First-principles data

compound & space group & case & method & remark & result & measured \\
\hline
yttrium orthoaluminate & R-3 & (0001) biaxial strain, ε_∥ = +1.5%, ε_⊥ = 0 & PBEsol & - & strain energy per atom 6.608 meV per atom; mean in-plane normal stress in the tension-positive convention 6.513 GPa & - \\
In3Al3N4P2 & P3m1 & - & PET-OMat-S (machine-learned potential) & doubtful: it includes the strain energy of another functional's geometry & formation energy -0.40 eV/atom & - \\
IrCo2Al intermetallic & Immm & - & PBEsol & - & net magnetic moment μ 0.84 Bohr magnetons per atom & - \\
SrPb3 intermetallic & Pm-3m & +2% (111) biaxial strain & r2SCAN & - & calculated energy band gap 0.00 eV & unstrained SrPb3 (Pm-3m): band gap = 0 eV (a metal, no gap) \\
ordered Sn0.2Si0.8C & R3m & - & mBJ & - & calculated energy band gap 1.75 eV & - \\
rock-salt germanium selenide & Fm-3m & - & PBE & - & formation energy -0.28 eV/atom & GeSe (Pnma): formation enthalpy = -50.3 kJ/mol (298.15 K, fluorine combustion calorimetry) \\
HfSSe & P2_1/m & +1.6% strain applied along the [001] axis & LDA & - & strain energy per atom 1.916 meV per atom; applied uniaxial stress (σ > 0 for tension) 2.011 GPa & - \\
ordered Ge0.7Sn0.3 & Imm2 & - & SevenNet-l3i5 (machine-learned potential) & - & Debye temperature from elastic wave velocities 206.2 K & - \\